DFT results

Calculations on BaB₂S₄ [Cc] (+2.4% biaxial strain in the (100) plane, other dimensions held) with HSE06@PBE yield a calculated bandgap energy of 3.6 eV.
With HSE, we obtain for ordered Al₀.₇₅In₀.₂₅N [Pm3̄m] a calculated bandgap energy of 3.4 eV.
Calculations on a sheet of Pt3SSe5 with DFT-LDA yield a calculated bandgap energy of 1.4 eV.
Calculations on Ba2BiVO6 [Pm] with GGA-PBEsol yield a calculated bandgap energy of 0.0 eV.
With r²SCAN, we obtain for Cd₇Ge [P4/mmm] (on the lattice of Cd7Sn) a calculated bandgap energy of 0.0 eV.
Calculations on ZrHf₂S₆ [P3̄m1] (+1.5% uniaxial strain along [1-100], other dimensions held) with PBE+D3(BJ) yield a calculated bandgap energy of 0.8 eV.
As measured, HfSe2 (P-3m1) has a band gap of 1.13 eV (CdI2 type, indirect, optical absorption). Calculations on 1T-hafnium diselenide with HSE yield a calculated bandgap energy of 1.0 eV.
Measurements on GaN (P63mc) find a band gap of 3.4 eV (wurtzite, optical). With HSE, we obtain for wurtzite gallium nitride a calculated bandgap energy of 2.8 eV.
With optB88-vdW, we obtain for Si2GeO6 [C2] (+1% uniaxial strain along [010], other dimensions held) a calculated bandgap energy of 4.6 eV.
Measurements on GaAl2N3 (alloy, P63mc) find a band gap of 4.87 eV (film, optical transmittance and reflectance). Calculations on GaAl2N3 [C222] with GLLB-SC yield a calculated bandgap energy of 5.1 eV.
With GGA-PBE, we obtain for a freestanding sheet of Bi₂SSeTe (-0.75% biaxial strain in its plane) a calculated bandgap energy of 1.3 eV.
Calculations on Bi₃Ni₄Sb [P6̄m2] (+3% uniaxial strain along [1-100], other dimensions held) with GGA-PBEsol yield a calculated bandgap energy of 0.0 eV.
Calculations on ordered Zr₀.₈Hf₀.₂O₂ [Immm] (at 3 GPa) with HSE yield a calculated bandgap energy of 5.1 eV.
With r²SCAN, we obtain for ordered HfGe₀.₅Si₀.₅O₄ [I4̄m2] a calculated bandgap energy of 5.6 eV.
With DFT-LDA, we obtain for HgCd₂Te₃ [F222] a calculated bandgap energy of 0.0 eV.
With GGA-PBEsol, we obtain for WCu₂S₂Se₂ [Fmm2] (+1.6% uniaxial strain along [010]) a calculated bandgap energy of 1.1 eV.
Calculations on MgCdZn4O6 [P3m1] (+1% uniaxial strain along [1-100]) with HSE06@PBE yield a calculated bandgap energy of 1.8 eV.
Calculations on Ti₂ZrPb₃O₉ [Cmmm] (at 3 GPa) with GGA-PBEsol yield a calculated bandgap energy of 2.0 eV.
When unstrained ZrO2 (P21/c) is measured, the band gap is 5.5 eV. Calculations on monoclinic zirconia [P2₁/c] (+1.6% biaxial strain in the (010) plane) with GW (G₀W₀@PBEsol) yield a calculated bandgap energy of 5.3 eV.
Experimentally, SnO2 (P42/mnm) has a band gap of 3.59 eV. Calculations on cassiterite (tin dioxide) with GW (G₀W₀@PBE) yield a calculated bandgap energy of 2.6 eV.
As measured, unstrained BaZrO3 (cubic perovskite, Pm-3m) has a band gap of 5.3 eV. Calculations on cubic barium zirconate (+2.4% uniaxial strain along [111]) with GW (G₀W₀@PBEsol) yield a calculated bandgap energy of 4.6 eV.
Calculations on Sn6SSe5 [P2/m] with GGA-PBEsol yield a calculated bandgap energy of 0.0 eV.
With r²SCAN0, we obtain for ordered PbHf₀.₅Ti₀.₅O₃ [P4mm] a calculated bandgap energy of 4.6 eV.
Calculations on β-diplatinum silicide (+1.2% uniaxial strain along [0001]) with r²SCAN yield a calculated bandgap energy of 0.0 eV.
With r²SCAN, we obtain for Ca₂SrF₆ [I4/mmm] (+3% uniaxial strain along [100]) a calculated bandgap energy of 7.7 eV.
With PBE0@PBE, we obtain for ordered In₀.₅Al₀.₅P₀.₅As₀.₅ [R3m] (-0.5% biaxial strain in the (0001) plane) a calculated bandgap energy of 2.2 eV.
Calculations on Cr₄InAuS₈ [F4̄3m] (spins ferromagnetic) with PBE+rVV10L yield a calculated bandgap energy of 0.0 eV.
With HSE06@PBE, we obtain for WMoSe2Te2 [Cm] (+2.4% uniaxial strain along [010]) a calculated bandgap energy of 1.2 eV.
With GW (G₀W₀@LDA), we obtain for ordered Hf₀.₅Zr₀.₅O₂ [P4̄m2] a calculated bandgap energy of 6.1 eV.
Measurements on SnO (P4/nmm) find a band gap of 0.7 eV. With SCAN, we obtain for SnO [Pmn21] a calculated bandgap energy of 1.7 eV.
In the lab, unstrained Sr2GaSbO6 (I4/m) shows a band gap of 3.52 eV (powder, 295 K, diffuse reflectance). With HSE06@PBE, we obtain for Sr2GaSbO6 [Fm-3m] (+1% biaxial strain in the (110) plane) a calculated bandgap energy of 2.6 eV.
Calculations on GeSi11 [Cm] (+2.4% biaxial strain in the (001) plane) with HSE06@PBE yield a calculated bandgap energy of 0.8 eV.